SrLa2O4 in Pnma by HSE06 → calculated minimum direct energy gap 4.75 eV
tetragonal germanium(IV) sulfide in I4̄2d, #122 by HSE06 → calculated minimum direct energy gap 3.84 eV, bandgap calculated with spin–orbit coupling (SOC) 3.57 eV; vs measured: GeS2 (phase not stated): band gap 3.4 eV
wurtzite-derived Zn₂PN₃ by HSE06 → calculated minimum direct energy gap 5.02 eV
RbDyCdSe3 in Cmcm by HSE06 (remark: 4f levels left out) → calculated minimum direct energy gap 3.00 eV
Mg₃Te₂Se in Cc, #9 by HSE06 → calculated minimum direct energy gap 3.20 eV, bandgap calculated with spin–orbit coupling (SOC) 2.98 eV
Ga₂Cu₂Te₃Se in C2, #5 by HSE06 → calculated minimum direct energy gap 1.34 eV
SnAu₂F₈ in P1̄, #2 by HSE06 → calculated minimum direct energy gap 3.17 eV, bandgap calculated with spin–orbit coupling (SOC) 3.04 eV
CaTa2O6 in Pnma by HSE06 → calculated minimum direct energy gap 5.11 eV, ρ 7.38 g cm⁻³, energy above the convex hull of competing phases -25 meV per atom
BeZnSe₂ in I4̄2d, #122 by r2SCAN+rVV10 → calculated minimum direct energy gap 3.08 eV
Ca₂GeO₄ (dicalcium germanate) in Fd3̄m, #227 by HSE06 → calculated minimum direct energy gap 4.15 eV, ρ 3.98 g cm⁻³, energy above the convex hull of competing phases 166 meV per atom; vs measured: Ca2GeO4 (α): density 3.62 g/cm³
Na2ICl in R-3m by HSE06 → calculated minimum direct energy gap 4.22 eV
Ba5Nb4O15 in P-3m1 by HSE06 → calculated minimum direct energy gap 4.15 eV; vs measured: smallest direct gap 3.9 eV (powder, diffuse reflectance)
Nb2Pd3Se8 in Pbam by HSE06 → calculated minimum direct energy gap 0.99 eV
YCuTe2 in P2/m by HSE06 → calculated minimum direct energy gap 1.16 eV
LaErO3 in Pnma by HSE06 (remark: 4f levels left out) → calculated minimum direct energy gap 6.40 eV
OsLaNaH₆ in F4̄3m, #216 by r2SCANh → calculated minimum direct energy gap 3.81 eV, ρ 6.06 g cm⁻³, energy above the convex hull of competing phases -117 meV per atom
HgAg₂GeTe₂S₂ in Fmm2, #42 by HSE06 → calculated minimum direct energy gap 0.55 eV, bandgap calculated with spin–orbit coupling (SOC) 0.41 eV
monoclinic sodium nickelate by r2SCAN+U → calculated minimum direct energy gap 1.03 eV
HfTiO₄ (hafnium titanate) in P2₁2₁2, #18 by HSE06 → calculated minimum direct energy gap 4.34 eV
SnHgAg₂Se₃S in P1, #1 by HSE06 → calculated minimum direct energy gap 0.96 eV
SnBaK₂Te₄ in I4̄2m, #121 by HSE06 → calculated minimum direct energy gap 1.55 eV, bandgap calculated with spin–orbit coupling (SOC) 1.47 eV
LiNb₃O₈ (lithium triniobate) in P2₁/c, #14 by HSE06 → calculated minimum direct energy gap 4.69 eV, bandgap calculated with spin–orbit coupling (SOC) 4.64 eV; vs measured: band gap 3.71 eV (powder, diffuse reflectance)
Li₂RbPTe₄ in I4̄2m, #121 by r2SCAN+rVV10 → calculated minimum direct energy gap 0.44 eV
MoYO₃ in Pnma, #62 by r2SCAN → calculated minimum direct energy gap 1.50 eV, bandgap calculated with spin–orbit coupling (SOC) 1.50 eV
CdNaAsO₄ in Pnma, #62 by HSE06 → calculated minimum direct energy gap 4.06 eV
NaLiTe in Pnma by HSE06 → calculated minimum direct energy gap 3.22 eV, bandgap calculated with spin–orbit coupling (SOC) 2.97 eV
Ag3Hg2In3Te8 in P-4 by HSE06 → calculated minimum direct energy gap 0.65 eV, bandgap calculated with spin–orbit coupling (SOC) 0.40 eV
pyrochlore thulium dititanate by HSE06 (remark: 4f levels left out) → calculated minimum direct energy gap 4.42 eV
Y₃LaO₆ in Ia3̄, #206 by HSE06 → calculated minimum direct energy gap 5.57 eV
Sr₂BaI₆ in C2/c, #15 by HSE06 → calculated minimum direct energy gap 4.94 eV
SnMg₂GeN₄ in Pc, #7 by HSE06 → calculated minimum direct energy gap 3.08 eV, bandgap calculated with spin–orbit coupling (SOC) 3.08 eV
Mg₃O₄H₂ in P3̄m1, #164 by HSE06 → calculated minimum direct energy gap 5.99 eV